With BLYP, we obtain for RuO$_{2}$ (Pa$\bar{3}$, #205) an enthalpy of formation of -1.04 eV/atom. In experiments on RuO2 (P42/mnm), the formation enthalpy is -305.1 kJ/mol, or -1.054 eV/atom (298 K, Kubaschewski thermochemical tables).
Calculations on EuF2 (Fm-3m) with r2SCANh yield a cell length a of 5.813 Å. Measurements on EuF2 (Fm-3m) find a = 5.836 Å (fluorite).
Calculations on Cr$_{3}$B$_{4}$ (Immm, #71) with r²SCAN yield a cell length a of 2.914 Å, a b of 3.069 Å and a length of lattice vector c of 12.853 Å. In the lab, it shows a = 2.952, b = 2.986, c = 13.02 Å (diffraction, on the paper's own axes).
Calculations on columbite Nb$_{2}$CoO$_{6}$ with r2SCAN+D4 yield an average volume per atom of 11.2 A^3/atom. Measurements on it find a volume of 11.32 Å³/atom (diffraction).
Calculations on HoPO$_{4}$ (I4$_{1}$/amd, #141) with BEEF-vdW yield an elastic stiffness constant C$_{33}$ of 354 GPa, an elastic stiffness constant C$_{44}$ of 72.5 GPa and an elastic stiffness constant C$_{66}$ of 18.9 GPa.
Calculations on antifluorite Be2B (Fm-3m) with AM05 yield an average volume per atom of 7.9 A^3/atom. In the lab, it shows a volume of 8.49 Å³/atom (diffraction).
With AM05, we obtain for Mo5Ge3 (P63/mcm) an enthalpy of formation of -0.08 eV/atom.
Calculations on LiN$_{3}$ (C2/m, #12) with r2SCAN+rVV10, Reuss's bound, as under hydrostatic pressure yield a bulk modulus B$_{0}$ of 39 GPa. In experiments on it, the bulk modulus is 19.1 GPa (equation of state).
Calculations on RbH$_{3}$Se$_{2}$O$_{6}$ (P2$_{1}$2$_{1}$2$_{1}$, #19) (geometry optimized with r2SCAN) with GLLB-SC yield a computed energy gap of 6.75 eV. As measured, RbH3Se2O6 (P212121) has an optical gap of 4.84 eV (single crystal, 293 K, optical absorption edge).
Calculations on C1b NiMnSb with r2SCAN+D3 yield an average volume per atom of 16.8 A^3/atom. When NiMnSb (F-43m) is measured, the volume is 17.23 Å³/atom (diffraction).
With optB86b-vdW, we obtain for CaAl4O7 (C2/c) an enthalpy of formation of -3.22 eV/atom. Experimentally, it has a formation enthalpy of -4025.8 kJ/mol, or -3.4771 eV/atom (298 K).
Calculations on SrCrO4 (P21/c) with RPBE yield a cell length a of 6.944 Å, a b of 7.627 Å, a length of lattice vector c of 8.864 Å and a beta of 125.73 degrees. Experimentally, it has a = 7.065, b = 7.376, c = 6.741 Å (monazite-type, P21/n setting, powder XRD, on the paper's own axes).
Calculations on rock-salt EuTe (Fm$\bar{3}$m, #225) with vdW-DF3-opt2 yield an elastic stiffness constant C$_{33}$ of 107 GPa, an elastic stiffness constant C$_{44}$ of 15.7 GPa and an elastic stiffness constant C$_{66}$ of 15.7 GPa. Experiment gives EuTe (Fm-3m) a C44 of 16.3 GPa (77.6 K).
Calculations on MgBaF$_{4}$ (Cmc2$_{1}$, #36) with r²SCAN yield a crystal cohesive energy of 5.23 eV/atom.
With r²SCAN, we obtain for orthoferrite SmFeO3 (Pnma) an average volume per atom of 11.6 A^3/atom. Measurements on it find a volume of 11.63 Å³/atom (diffraction).
Calculations on FeNbSb half-Heusler with optB86b-vdW yield an elastic stiffness constant C$_{33}$ of 325 GPa, an elastic stiffness constant C$_{44}$ of 67.0 GPa and an elastic stiffness constant C$_{66}$ of 67.0 GPa.